DFT results

PET-OMAD-S (machine-learned potential) gives Cd3BeS2Te2 (space group R3m, #160) a Voigt–Reuss–Hill shear modulus of 17.69 GPa, a Young's modulus (Voigt–Reuss–Hill average) of 47.69 GPa, a C11 of 76.30 GPa, a C12 of 37.68 GPa, a C13 of 36.40 GPa and a C33 of 100.7 GPa. SevenNet-l3i5 (machine-learned potential) gives the tantalum gallium fluoride TaGaF6 (space group Fm-3m, #225) a Voigt–Reuss–Hill shear modulus of 5.56 GPa, a Young's modulus (Voigt–Reuss–Hill average) of 15.81 GPa, a C11 of 62.28 GPa, a C12 of 19.58 GPa, a C44 of 1.17 GPa and a Voigt-Reuss-Hill Poisson ratio ν_VRH of 0.422. SevenNet-l3i5+D3(BJ) (machine-learned potential) gives Cs2Rb2AuI2Cl (space group P2/m, #10) a Voigt–Reuss–Hill shear modulus of 4.33 GPa, a Young's modulus (Voigt–Reuss–Hill average) of 11.63 GPa, a highest phonon frequency at q = 0 for the cell used in the calculation of 118.1 1/cm, a Rb4AuI2Cl–Cs4AuI2Cl mixing energy (P2/m endmembers as reference) of 7.512 meV/atom, a Voigt-Reuss-Hill Poisson ratio ν_VRH of 0.342 and an aggregate compressional wave velocity VP of 2.100 km/s. PET-OMat-S (machine-learned potential) predicts that intermetallic Zr4Pd4LiAg3 (space group Imm2, #44) has a Voigt–Reuss–Hill shear modulus of 40.80 GPa, a Young's modulus (Voigt–Reuss–Hill average) of 109.1 GPa, a highest phonon frequency at q = 0 for the cell used in the calculation of 433.9 1/cm, a Voigt-Reuss-Hill Poisson ratio ν_VRH of 0.337, an aggregate compressional wave velocity VP of 4.396 km/s and an aggregate shear-wave velocity VS of 2.182 km/s. SevenNet-l3i5 (machine-learned potential) predicts that intermetallic CoGaSn (space group F-43m, #216) has a Voigt–Reuss–Hill shear modulus of 23.77 GPa, a Young's modulus (Voigt–Reuss–Hill average) of 65.98 GPa, a C11 of 125.6 GPa, a C12 of 84.22 GPa, a C44 of 26.07 GPa and a Voigt-Reuss-Hill Poisson ratio ν_VRH of 0.388. PBEsol predicts that the magnesium scandium aluminum oxide Mg2Sc3AlO8 (space group R-3m, #166) has a Voigt–Reuss–Hill shear modulus of 78.79 GPa, a Young's modulus (Voigt–Reuss–Hill average) of 203.0 GPa, a highest phonon frequency at q = 0 for the cell used in the calculation of 651.2 1/cm, a MgAl2O4–MgSc2O4 mixing energy (Fd-3m endmembers as reference) of 36.75 meV/atom, a Voigt-Reuss-Hill Poisson ratio ν_VRH of 0.288 and an aggregate compressional wave velocity VP of 8.636 km/s. PET-OMAD-S (machine-learned potential) predicts that the lead magnesium tin sulfide Pb2MgSnS4 (space group P2/m, #10) has a Voigt–Reuss–Hill shear modulus of 30.46 GPa, a Young's modulus (Voigt–Reuss–Hill average) of 78.05 GPa, a Voigt-Reuss-Hill Poisson ratio ν_VRH of 0.281, an aggregate compressional wave velocity VP of 4.030 km/s, an aggregate shear-wave velocity VS of 2.223 km/s and a Debye temperature from elastic wave velocities of 259.0 K. PET-OMAD-S (machine-learned potential) predicts that intermetallic CaAl2Cu4 (space group I4/mmm, #139) has a Voigt–Reuss–Hill shear modulus of 45.01 GPa, a Young's modulus (Voigt–Reuss–Hill average) of 116.6 GPa, a C11 of 169.8 GPa, a C12 of 76.09 GPa, a C13 of 41.41 GPa and a C33 of 197.5 GPa. PET-MAD-S 1.6 (machine-learned potential) predicts that TiNb5 (space group C2/m) has a Voigt–Reuss–Hill shear modulus of 18.27 GPa, a Young's modulus (Voigt–Reuss–Hill average) of 52.13 GPa, a Voigt-Reuss-Hill Poisson ratio ν_VRH of 0.427, an aggregate compressional wave velocity VP of 4.269 km/s, an aggregate shear-wave velocity VS of 1.524 km/s and a Debye temperature from elastic wave velocities of 196.6 K. PET-OMAD-S (machine-learned potential) predicts that SrMgAgBi (space group F-43m) has a Voigt–Reuss–Hill shear modulus of 8.88 GPa, a Young's modulus (Voigt–Reuss–Hill average) of 24.82 GPa, a C11 of 59.83 GPa, a C12 of 30.54 GPa, a C44 of 6.28 GPa and a Voigt-Reuss-Hill Poisson ratio ν_VRH of 0.397. PET-OMAD-S (machine-learned potential) gives the calcium gold phosphide CaAuP (space group P6_3/mmc, #194) a Voigt–Reuss–Hill shear modulus of 39.48 GPa, a Young's modulus (Voigt–Reuss–Hill average) of 100.4 GPa, a C11 of 169.9 GPa, a C12 of 72.93 GPa, a C13 of 37.03 GPa and a C33 of 83.01 GPa. PBEsol predicts that SrFe2O6 (space group P-31m) (remark: not the ground state) has a Voigt–Reuss–Hill shear modulus of 47.62 GPa, a Young's modulus (Voigt–Reuss–Hill average) of 125.3 GPa, a C11 of 217.4 GPa, a C12 of 97.67 GPa, a C13 of 71.56 GPa and a C33 of 140.1 GPa. PET-OMAD-S (machine-learned potential) predicts that the strontium calcium gold arsenide SrCaAuAs (space group F-43m, #216) has a Voigt–Reuss–Hill shear modulus of 26.20 GPa, a Young's modulus (Voigt–Reuss–Hill average) of 66.77 GPa, a C11 of 105.1 GPa, a C12 of 21.31 GPa, a C44 of 18.95 GPa and a Voigt-Reuss-Hill Poisson ratio ν_VRH of 0.274. PET-OMat-S (machine-learned potential) gives the gallium aluminum arsenide Ga4AlAs5 (space group Imm2, #44) a Voigt–Reuss–Hill shear modulus of 38.80 GPa, a Young's modulus (Voigt–Reuss–Hill average) of 95.97 GPa, a Voigt-Reuss-Hill Poisson ratio ν_VRH of 0.237, an empirically estimated Vickers hardness of 5.859 GPa, an aggregate compressional wave velocity VP of 4.863 km/s and an aggregate shear-wave velocity VS of 2.857 km/s. LDA predicts that TiSi2-type RuAl2 (pressurized to 8 GPa) has a Voigt–Reuss–Hill shear modulus of 128.4 GPa, a Young's modulus (Voigt–Reuss–Hill average) of 323.3 GPa, a Voigt-Reuss-Hill Poisson ratio ν_VRH of 0.259, an aggregate compressional wave velocity VP of 7.694 km/s, an aggregate shear-wave velocity VS of 4.390 km/s and a Debye temperature from elastic wave velocities of 619.7 K. As measured, RuAl2 (orthorhombic TiSi2 type, Fddd) at ambient pressure has a Debye temperature of 520 K (ceramic, from elastic constants, ultrasonic pulse echo). SevenNet-l3i5 (machine-learned potential) gives the lead zinc sulfide PbZnS2 (space group Pmn2_1, #31) a Voigt–Reuss–Hill shear modulus of 7.39 GPa, a Young's modulus (Voigt–Reuss–Hill average) of 20.32 GPa, a Voigt-Reuss-Hill Poisson ratio ν_VRH of 0.375, an aggregate compressional wave velocity VP of 2.599 km/s, an aggregate shear-wave velocity VS of 1.163 km/s and a Debye temperature from elastic wave velocities of 132.6 K. rVV10 gives Li2Bi2O2SSe (space group P4mm, #99) a Voigt–Reuss–Hill shear modulus of 31.06 GPa, a Young's modulus (Voigt–Reuss–Hill average) of 80.38 GPa, a C11 of 130.0 GPa, a C12 of 52.31 GPa and a C13 of 38.40 GPa. MACE-MPA-0 (machine-learned potential) gives Rb2SiH6 (space group Fm-3m, #225) a Voigt–Reuss–Hill shear modulus of 10.07 GPa, a Young's modulus (Voigt–Reuss–Hill average) of 26.74 GPa, a C11 of 39.52 GPa, a C12 of 19.10 GPa, a C44 of 9.98 GPa and a highest phonon frequency at q = 0 for the cell used in the calculation of 1753 1/cm. PBEsol gives Li6Br2I3Cl (space group P1) a Voigt–Reuss–Hill shear modulus of 5.87 GPa, a Young's modulus (Voigt–Reuss–Hill average) of 15.96 GPa, a highest phonon frequency at q = 0 for the cell used in the calculation of 360.1 1/cm, a Li3BrI2–Li3BrCl2 mixing energy (Imm2 endmembers as reference) of 6.132 meV/atom, a Voigt-Reuss-Hill Poisson ratio ν_VRH of 0.359 and an aggregate compressional wave velocity VP of 2.909 km/s. PET-OMAD-S (machine-learned potential) gives LiMgSeCl (space group R3m, #160) a Voigt–Reuss–Hill shear modulus of 7.87 GPa, a Young's modulus (Voigt–Reuss–Hill average) of 21.71 GPa, a C11 of 48.04 GPa, a C12 of 26.20 GPa, a C13 of 20.31 GPa and a C33 of 40.34 GPa. SevenNet-l3i5 (machine-learned potential) gives the vanadium iron aluminum silicide VFe4AlSi2 (space group R-3m, #166) a Voigt–Reuss–Hill shear modulus of 70.14 GPa, a Young's modulus (Voigt–Reuss–Hill average) of 194.4 GPa, a C11 of 388.4 GPa, a C12 of 225.3 GPa, a C13 of 221.4 GPa and a C33 of 444.7 GPa. PBEsol gives intermetallic BaCoIn3 (space group Pm-3m, #221) a Voigt–Reuss–Hill shear modulus of 35.32 GPa, a Young's modulus (Voigt–Reuss–Hill average) of 89.29 GPa, a C11 of 150.2 GPa, a C12 of 19.47 GPa, a C44 of 22.78 GPa and an unscreened plasma energy averaged over polarisation directions of 2.040 eV. PBEsol predicts that K2HfTeO6 (space group Fm-3m, #225) has a Voigt–Reuss–Hill shear modulus of 114.6 GPa, a Young's modulus (Voigt–Reuss–Hill average) of 279.7 GPa, a C11 of 374.7 GPa, a C12 of 62.64 GPa and a C44 of 93.05 GPa. EAM (force field) predicts that intermetallic CuAl4 (space group R-3m, #166) has a Voigt–Reuss–Hill shear modulus of 31.85 GPa, a Young's modulus (Voigt–Reuss–Hill average) of 85.09 GPa, a C11 of 143.9 GPa, a C12 of 71.91 GPa, a C13 of 60.53 GPa and a C33 of 112.9 GPa. PET-OMat-S (machine-learned potential) predicts that intermetallic TiIrPtNi (space group Pmmm, #47) has a Voigt–Reuss–Hill shear modulus of 124.6 GPa, a Young's modulus (Voigt–Reuss–Hill average) of 318.0 GPa, a Voigt-Reuss-Hill Poisson ratio ν_VRH of 0.276, an aggregate compressional wave velocity VP of 5.227 km/s, an aggregate shear-wave velocity VS of 2.905 km/s and a Debye temperature from elastic wave velocities of 400.7 K. PET-OMat-S (machine-learned potential) predicts that MgHgSi2As4 (space group I-4) has a Voigt–Reuss–Hill shear modulus of 29.28 GPa, a Young's modulus (Voigt–Reuss–Hill average) of 75.21 GPa, a C11 of 89.58 GPa, a C12 of 42.91 GPa, a C13 of 46.48 GPa and a C33 of 73.90 GPa. SevenNet-l3i5 (machine-learned potential) predicts that the zirconium nickel boride ZrNi2B2 (space group I4/mmm, #139) has a Voigt–Reuss–Hill shear modulus of 98.55 GPa, a Young's modulus (Voigt–Reuss–Hill average) of 256.3 GPa, a C11 of 330.6 GPa, a C12 of 175.3 GPa, a C13 of 152.3 GPa and a C33 of 305.9 GPa. SevenNet-l3i5 (machine-learned potential) predicts that Mg4STe2Se (space group Pm, #6) has a Voigt–Reuss–Hill shear modulus of 17.09 GPa, a Young's modulus (Voigt–Reuss–Hill average) of 44.71 GPa, a highest phonon frequency at q = 0 for the cell used in the calculation of 304.8 1/cm, a Mg4STe3–Mg4SSe3 mixing energy (Amm2 endmembers as reference) of 13.02 meV/atom, a Voigt-Reuss-Hill Poisson ratio ν_VRH of 0.308 and an aggregate compressional wave velocity VP of 4.342 km/s. PET-MAD-S 1.6 (machine-learned potential) predicts that the hafnium zirconium vanadium nitride HfZrVN3 (space group P-6m2, #187) has a Voigt–Reuss–Hill shear modulus of 177.6 GPa, a Young's modulus (Voigt–Reuss–Hill average) of 436.1 GPa, a C11 of 514.2 GPa, a C12 of 153.1 GPa, a C13 of 115.2 GPa and a C33 of 608.8 GPa. optPBE-vdW predicts that BaTiN2 (space group P4/nmm) has a Voigt–Reuss–Hill shear modulus of 47.25 GPa, a Young's modulus (Voigt–Reuss–Hill average) of 123.3 GPa, a C11 of 180.6 GPa, a C12 of 131.2 GPa and a C13 of 58.92 GPa. SevenNet-0 (machine-learned potential) gives CaSiSeO6 (space group P312, #149) a Voigt–Reuss–Hill shear modulus of 64.96 GPa, a Young's modulus (Voigt–Reuss–Hill average) of 165.6 GPa, a C11 of 301.1 GPa, a C12 of 112.8 GPa, a C13 of 54.59 GPa and a C33 of 148.0 GPa. SevenNet-l3i5 (machine-learned potential) predicts that Nb4InC2Se (space group P-6m2, #187) has a Voigt–Reuss–Hill shear modulus of 57.81 GPa, a Young's modulus (Voigt–Reuss–Hill average) of 152.7 GPa, a C11 of 214.7 GPa, a C12 of 92.60 GPa, a C13 of 103.7 GPa and a C33 of 252.3 GPa.